Simulation summary

DFT-PBE run on Nb4Cr2Zn7 (R-3m, No. 166) finished: unit-cell edge length a = 4.968 Å, c-axis length = 26.96 Å
DFT-r2SCAN run on ScCu2InO4 (P-3m1, No. 164), +3% biaxial strain in the (0001) plane finished: unit-cell edge length a = 3.364 Å, c-axis length = 11.31 Å, D_calc = 5.258 g/cm3, average nearest-neighbor distance = 1.914 Å, shortest Cu–X distance (X in the first shell) = 1.817 Å, distance from copper to the furthest atom in its first coordination sphere = 1.837 Å
DFT-r2SCAN run on Ag6AsPS6 (R3, No. 146), +1.2% uniaxial strain along [0001] finished: unit-cell edge length a = 10.55 Å, c-axis length = 9.358 Å, D_calc = 5.219 g/cm3, average nearest-neighbor distance = 2.307 Å, shortest As–X distance (X in the first shell) = 2.282 Å, distance from arsenic to the furthest atom in its first coordination sphere = 2.282 Å
DFT-PBEsol run on h-MgO, at 8 GPa finished: unit-cell edge length a = 3.428 Å, c-axis length = 4.125 Å, D_calc = 3.189 g/cm3, average nearest-neighbor distance = 1.979 Å, shortest O–X distance (X in the first shell) = 1.979 Å, distance from oxygen to the furthest atom in its first coordination sphere = 2.062 Å; vs experimental value: MgO (magnesia, Fm-3m) at ambient pressure: density 3.58 g/cm³
PBE+D3(BJ) run on AlBNP (P-6m2, No. 187), +1% biaxial strain in the (0001) plane finished: unit-cell edge length a = 3.189 Å, c-axis length = 6.505 Å, D_calc = 2.400 g/cm3, average nearest-neighbor distance = 1.841 Å, shortest N–X distance (X in the first shell) = 1.841 Å, distance from nitrogen to the furthest atom in its first coordination sphere = 1.841 Å
PBE+D3(BJ) run on Al4TeSe2S (P3m1) finished: unit-cell edge length a = 3.770 Å, c-axis length = 16.35 Å, D_calc = 3.512 g/cm3, average nearest-neighbor distance = 2.471 Å, shortest Te–X distance (X in the first shell) = 2.605 Å, distance from tellurium to the furthest atom in its first coordination sphere = 2.605 Å
DFT-PBE run on ordered Ta0.25Nb0.75O2 (C2/m, No. 12) finished: unit-cell edge length a = 9.937 Å, b = 5.830 Å, c-axis length = 4.964 Å, D_calc = 6.787 g/cm3, average nearest-neighbor distance = 2.028 Å, β (conventional cell) = 90.06 °
DFT-r2SCAN run on AlB2-type HfB2 (P6/mmm, No. 191), -1.6% uniaxial strain along [0001] finished: unit-cell edge length a = 3.144 Å, c-axis length = 3.422 Å, D_calc = 11.35 g/cm3, average nearest-neighbor distance = 2.041 Å, shortest Hf–X distance (X in the first shell) = 2.494 Å, distance from hafnium to the furthest atom in its first coordination sphere = 2.494 Å; vs experimental value: unstrained HfB2 (C32, P6/mmm): a = 3.14, c = 3.47 Å; unstrained HfB2 (P6/mmm): density 11.2 g/cm³ (ceramic, bulk density)
DFT-PBE run on TaNbC2 (P-6), at 2 GPa finished: unit-cell edge length a = 5.281 Å, c-axis length = 6.014 Å, D_calc = 10.22 g/cm3, average nearest-neighbor distance = 2.163 Å, shortest Nb–X distance (X in the first shell) = 2.149 Å, distance from niobium to the furthest atom in its first coordination sphere = 2.198 Å
DFT-PBE run on NbW (I4_1/amd, No. 141), -2% biaxial strain in the (110) plane finished: unit-cell edge length a = 6.479 Å, c-axis length = 6.344 Å, D_calc = 13.82 g/cm3, average nearest-neighbor distance = 2.746 Å, shortest Nb–X distance (X in the first shell) = 2.746 Å, distance from niobium to the furthest atom in its first coordination sphere = 2.826 Å
DFT-r2SCAN run on La3NbO7 (Cmcm, No. 63), -1.2% biaxial strain in the (001) plane finished: unit-cell edge length a = 11.05 Å, b = 7.465 Å, c-axis length = 7.843 Å, D_calc = 6.382 g/cm3, average nearest-neighbor distance = 2.148 Å, shortest Nb–X distance (X in the first shell) = 1.983 Å; vs experimental value: La3NbO7 (Cmcm): a = 11.176, b = 7.639, c = 7.761 Å (polycrystal, X-ray diffraction, on the paper's own axes)
DFT-r2SCAN run on Ta2W3N5 (Cm), +1.5% biaxial strain in the (010) plane finished: unit-cell edge length a = 12.77 Å, b = 2.869 Å, c-axis length = 5.874 Å, D_calc = 15.27 g/cm3, average nearest-neighbor distance = 2.211 Å, shortest Ta–X distance (X in the first shell) = 2.209 Å
DFT-PBE run on SbFeNi2O6 (R3, No. 146) finished: unit-cell edge length a = 5.109 Å, c-axis length = 13.83 Å, D_calc = 6.229 g/cm3, average nearest-neighbor distance = 1.971 Å, shortest O–X distance (X in the first shell) = 1.938 Å, distance from oxygen to the furthest atom in its first coordination sphere = 2.193 Å
DFT-PBE run on Pb2ZnS2Te (I4mm, No. 107), at 4.5 GPa finished: unit-cell edge length a = 3.952 Å, c-axis length = 20.30 Å, D_calc = 7.035 g/cm3, average nearest-neighbor distance = 2.677 Å, shortest S–X distance (X in the first shell) = 2.290 Å, distance from sulfur to the furthest atom in its first coordination sphere = 2.934 Å
DFT-PBE run on ordered Sn0.5Si0.5O2 (C2, No. 5), -2% uniaxial strain along [001] finished: unit-cell edge length a = 5.296 Å, b = 9.477 Å, c-axis length = 8.817 Å, D_calc = 3.164 g/cm3, average nearest-neighbor distance = 1.707 Å, shortest Si–X distance (X in the first shell) = 1.622 Å
DFT-PBE run on CdIn2Se4 (I-42m, No. 121) finished: unit-cell edge length a = 5.876 Å, c-axis length = 12.12 Å, D_calc = 5.222 g/cm3, average nearest-neighbor distance = 2.645 Å; vs experimental value: CdIn2Se4 (P-42m): density 5.54 g/cm³ (direct experimental density, not x-ray)
DFT-PBEsol run on ordered Mg0.25Zn0.75O (P3m1, No. 156), -2.4% biaxial strain in the (11-20) plane finished: unit-cell edge length a = 3.217 Å, c-axis length = 20.23 Å, D_calc = 5.083 g/cm3, average nearest-neighbor distance = 1.961 Å, shortest Zn–X distance (X in the first shell) = 1.963 Å, distance from zinc to the furthest atom in its first coordination sphere = 1.980 Å
DFT-PBEsol run on beta-Sn3N4, +2% biaxial strain in the (0001) plane finished: unit-cell edge length a = 9.008 Å, c-axis length = 3.402 Å, D_calc = 5.726 g/cm3, average nearest-neighbor distance = 2.046 Å, shortest Sn–X distance (X in the first shell) = 2.045 Å, distance from tin to the furthest atom in its first coordination sphere = 2.076 Å; vs experimental value: unstrained Sn3N4 (γ, spinel, Fd-3m): density 7.42 g/cm³
DFT-PBE run on MgAl2SiO6 (P-6m2), at 3 GPa finished: unit-cell edge length a = 3.112 Å, c-axis length = 11.47 Å, D_calc = 3.491 g/cm3, average nearest-neighbor distance = 1.796 Å
DFT-PBE run on VSeTe, two-dimensional crystal, +3% uniaxial strain along a shortest lattice vector finished: unit-cell edge length a = 3.573 Å, b = 5.941 Å, average nearest-neighbor distance = 2.577 Å, thickness excluding van der Waals radii = 3.512 Å, shortest V–X distance (X in the first shell) = 2.497 Å, distance from vanadium to the furthest atom in its first coordination sphere = 2.719 Å
DFT-PBE run on NaLiNb2O6 (R3) finished: unit-cell edge length a = 5.323 Å, c-axis length = 15.10 Å, D_calc = 4.191 g/cm3, average nearest-neighbor distance = 1.972 Å, shortest Nb–X distance (X in the first shell) = 1.888 Å, distance from niobium to the furthest atom in its first coordination sphere = 2.138 Å
DFT-PBE run on Ta4NbWCN5 (Pm, No. 6), +1.5% uniaxial strain along [010] finished: unit-cell edge length a = 5.195 Å, b = 2.957 Å, c-axis length = 9.097 Å, D_calc = 12.86 g/cm3, average nearest-neighbor distance = 2.079 Å, shortest W–X distance (X in the first shell) = 2.011 Å
PBE+U run on Gd2MoC2 (Pnma, No. 62) finished: unit-cell edge length a = 6.713 Å, b = 5.226 Å, c-axis length = 10.10 Å
DFT-PBEsol run on SrAg4AsSb (R3m, No. 160), -0.8% uniaxial strain along [0001] finished: unit-cell edge length a = 4.605 Å, c-axis length = 24.28 Å, D_calc = 7.998 g/cm3, average nearest-neighbor distance = 2.782 Å, shortest As–X distance (X in the first shell) = 2.655 Å, distance from arsenic to the furthest atom in its first coordination sphere = 2.710 Å